First-principles data

PET-OMat-S (machine-learned potential) gives Ta2VFe3 in R-3m a formation enthalpy of -0.23 eV atom⁻¹.

r²SCAN predicts that In2AlAs2P in Cm has an average volume per atom of 25.5 Å³ per atom.

GGA-PBEsol predicts that LuY2N3 in Imm2 has a static dielectric constant ε_0 of 11.7.

MACE-MPA-0 (machine-learned potential) gives In3AlPAs3 in R3m (-1.5% uniaxial strain along [1-100]) a lowest optical phonon frequency at Γ (imaginary shown as negative) of 36.72 cm-1.

r²SCAN predicts that In3NO3 in R-3m has an average volume per atom of 13.7 Å³ per atom.

r2SCAN+SOC predicts that V3Zn6Al2Ga in C2/m (-2.25% biaxial strain in the (001) plane) has an average volume per atom of 13.3 Å³ per atom.

LAK gives Pb3CdTe4 in C2/m (remark: doubtful: it includes the strain energy of another functional's geometry) a formation enthalpy of -0.43 eV atom⁻¹.

r²SCAN predicts that CuCrSe2 in R3m (at 15 GPa) (remark: without LO-TO splitting) has a highest phonon wavenumber at q = 0 (without LO–TO splitting) of 342 cm-1.

r²SCAN gives TiGeO4 in I-4m2 (remark: without LO-TO splitting) a highest phonon wavenumber at q = 0 (without LO–TO splitting) of 765 cm-1.

GGA-PBEsol gives AgGaTe2 in R3m (remark: without LO-TO splitting) a highest phonon wavenumber at q = 0 (without LO–TO splitting) of 213 cm-1.

In experiments on unstrained Ir (Fm-3m), the electron–phonon coupling constant is 0.34 (by McMillan's formula, inverted McMillan formula from Tc and the Debye temperature). In experiments on unstrained Ir (fcc, Fm-3m), the resistivity is 4.7 μΩ cm and the resistivity is 5.3 μΩ cm (273 K). r²SCAN gives fcc Ir (-0.75% uniaxial strain along [111]) a 300 K lattice-scattering resistivity in the basal plane of 4.563 μΩ-cm, a c-axis ρ_e-ph at 300 K of 4.580 μΩ-cm, a λ_e-ph of 0.421 and an electron MFP at 300 K of 8.757 nm.

HSE06 gives CuNiSn4 in R-3m a formation enthalpy of -0.06 eV atom⁻¹.